DFT results

[GFN1-xTB (tight binding)] AlGa4P4As in Imm2, biaxially strained by -0.8% in the (001) plane: mean atomic volume = 22.2 A^3/atom
[GGA-PBE] SnCu4SiO8 in P2/m, biaxially strained by -3% in the (001) plane: mean atomic volume = 10.3 A^3/atom
[PBE+D3] Mg3ZnO4 in Pmmm: mean atomic volume = 9.5 A^3/atom
[PET-MAD-S 1.6 (machine-learned potential)] SnGeSi12 in R3m, biaxially strained by +1.5% in the (0001) plane: mean atomic volume = 21.8 A^3/atom
[LDA] HgNa2O2 in I4/mmm, biaxially strained by +2.4% in the (001) plane: mean atomic volume = 14.7 A^3/atom; vs measured: unstrained HgNa2O2 (I4/mmm): volume 15.49 Å³/atom (diffraction)
[PET-OMat-S (machine-learned potential)] Li3Mg in P63/mmc: mean atomic volume = 20.1 A^3/atom
[GGA-PBEsol] TiTaSi2 in Pmm2: mean atomic volume = 14.9 A^3/atom
[r²SCAN] SnSi4C2Ge3 in Cm, biaxially strained by +1% in the (001) plane: mean atomic volume = 17.8 A^3/atom
[GGA-PBE] In4N3As in Pmm2: mean atomic volume = 18.8 A^3/atom
[GGA-PBE] FeNi in Cm, biaxially strained by -2% in the (001) plane: mean atomic volume = 11.1 A^3/atom; vs measured: unstrained FeNi (P4/mmm): volume 11.49 Å³/atom (diffraction)
[PET-OMat-S+D3(BJ) (machine-learned potential)] InSc2Y2N5 in R3m, biaxially strained by +0.5% in the (0001) plane: mean atomic volume = 12.8 A^3/atom
[MACE-MPA-0 (machine-learned potential)] ZnCdMgO3 in Cm, at a pressure of 12 GPa: mean atomic volume = 12.5 A^3/atom
[MACE-MPA-0 (machine-learned potential)] Sr2TiSnO6 in I4/m: mean atomic volume = 12.9 A^3/atom
[GGA-PBE] C16 NiZr2 in I4/mcm, biaxially strained by +2% in the (001) plane: mean atomic volume = 18.8 A^3/atom; vs measured: unstrained NiZr2 (I4/mcm): volume 18.32 Å³/atom (diffraction)
[PET-MAD-S 1.6 (machine-learned potential)] Ag3AsSe3 in R3c: mean atomic volume = 24.0 A^3/atom; vs measured: volume 23.06 Å³/atom (diffraction)
[GGA-PBEsol] Al2In3ScN6 in P3m1: mean atomic volume = 13.6 A^3/atom
[vdW-DF2] TaBiSr2O6 in Pmm2, at a pressure of 8 GPa (remark: doubtful: it relaxed to a cell whose proportions differ from the given one's by over 8%): mean atomic volume = 16.4 A^3/atom
[LDA] iron in I4/mmm (remark: doubtful: it relaxed to a cell whose proportions differ from the given one's by over 8%): mean atomic volume = 9.6 A^3/atom; vs measured: Fe (Im-3m): volume 11.76 Å³/atom (298 K, diffraction)
[LDA] I-gold(I) bromide (remark: doubtful: it relaxed to a cell whose proportions differ from the given one's by over 8%): mean atomic volume = 24.4 A^3/atom; vs measured: volume 27.85 Å³/atom (diffraction)
[vdW-DF2] ScTaO4 in I-4m2: mean atomic volume = 14.0 A^3/atom
[GGA-PBE] Ta8C3N5 in Pmmm, Pmmm site ordering, fraction of unlike pairs = 58%: mean atomic volume = 11.0 A^3/atom
[r²SCAN] indium(III) bromide in P63/m: mean atomic volume = 36.0 A^3/atom; vs measured: InBr3 (C2/m): volume 30.33 Å³/atom (diffraction)
[GGA-PBEsol] CdMnSeTe in R3m, spins alternating (10-11) planes: mean atomic volume = 28.5 A^3/atom
[LAK] θ-tantalum nitride in P-6m2, biaxially strained by -1% in the (0001) plane: mean atomic volume = 10.9 A^3/atom; vs measured: unstrained TaN (P-6m2): volume 10.78 Å³/atom (diffraction)
[r²SCAN] InGa2Al2As5 in R3m: mean atomic volume = 23.9 A^3/atom
[GGA-PBE] Hf4VCN4 in R3m: mean atomic volume = 11.3 A^3/atom
[GGA-PBEsol] YGa4InN6 in Cm: mean atomic volume = 13.0 A^3/atom
[GGA-PBEsol] CoNiSi2 in Pmn21: mean atomic volume = 11.6 A^3/atom
[GFN1-xTB (tight binding)] In3PAs2 in Pmm2, biaxially strained by -1% in the (001) plane: mean atomic volume = 27.3 A^3/atom
[GGA-PBEsol] SiC in P3m1: mean atomic volume = 10.8 A^3/atom; vs measured: SiC (R3m): volume 10.33 Å³/atom (diffraction)
[r2SCAN+D3(BJ)] Bi2Mg2Ca in P-3m1: mean atomic volume = 29.6 A^3/atom; vs measured: volume 29.76 Å³/atom (diffraction)
[LDA] Ge3C in P3m1, at a pressure of 12 GPa: mean atomic volume = 15.0 A^3/atom